Task: estimate the r²SCAN+rVV10 result for PdSnSe3 (C2/m, No. 12) (remark: without LO-TO splitting).
Answer: highest zone-center phonon 264 cm⁻¹

Task: estimate the r²SCAN result for 6H-ZnSe (P63mc) (remark: without LO-TO splitting).
Answer: highest zone-center phonon 243 cm⁻¹
Measurements on ZnSe (zinc blende, F-43m) find a highest zone-centre phonon of 205 cm⁻¹ (powder, 300 K, Raman scattering).

Task: estimate the r²SCAN result for ZrPtAl (P-62m) (remark: without LO-TO splitting).
Answer: highest zone-center phonon 341 cm⁻¹

Task: estimate the r²SCAN result for CsC2N5 (C2/c, No. 15) (remark: without LO-TO splitting).
Answer: highest zone-center phonon 2297 cm⁻¹

Q: What does r²SCAN+rVV10 give for ZnCr2Te4 (Fd-3m) (remark: without LO-TO splitting)?
A: The highest zone-center phonon is 263 cm⁻¹.

Task: estimate the r²SCAN+U result for Mg2FePtO6 (R3, No. 146) (remark: without LO-TO splitting).
Answer: highest zone-center phonon 655 cm⁻¹

Q: What does r²SCAN+rVV10 give for YBiS3 (P2_1/m, No. 11) (remark: without LO-TO splitting)?
A: The highest zone-center phonon is 291 cm⁻¹.

Task: estimate the r²SCAN result for FrBa2Nb3O10 (P4/mmm, No. 123) (remark: has imaginary modes; without LO-TO splitting).
Answer: highest zone-center phonon 949 cm⁻¹

Q: What does r²SCAN give for CaZrF6 (Cmme) (remark: has imaginary modes; without LO-TO splitting)?
A: The highest zone-center phonon is 594 cm⁻¹.
Experimentally, CaZrF6 (Fm-3m) has a highest zone-centre phonon of 637 cm⁻¹ (powder, 295 K, micro-Raman).

Task: estimate the r²SCAN+rVV10 result for orthorhombic PdS2 (remark: without LO-TO splitting).
Answer: highest zone-center phonon 476 cm⁻¹
In the lab, PdS2 (Pbca) shows a highest zone-centre phonon of 482 cm⁻¹ (film, 10 nm, polarized Raman).

Q: What does r²SCAN give for La3TaO7 (Cmmm, No. 65) (remark: has imaginary modes; without LO-TO splitting)?
A: The highest zone-center phonon is 714 cm⁻¹.

Q: What does r²SCAN give for SmRuAsO (P4/nmm, No. 129) (remark: without LO-TO splitting)?
A: The highest zone-center phonon is 479 cm⁻¹.